Computed values

Hg3Ga4Se9 in P1 was studied in a Pourbaix diagram (r2SCAN+rVV10, with tabulated energies of ions and oxides), where its largest share of its atoms other than O and H that dissolve or leave as gas at pH 1 from −0.7 to 0.7 V equals 81 %, its volume of the solids with oxygen that it turns into where it is least stable at pH 1 from −0.7 to 0.7 V, over its own equals 0.0 and its largest driving force to decompose in water at pH 1 from −0.7 to 0.7 V equals 0.59 eV per atom.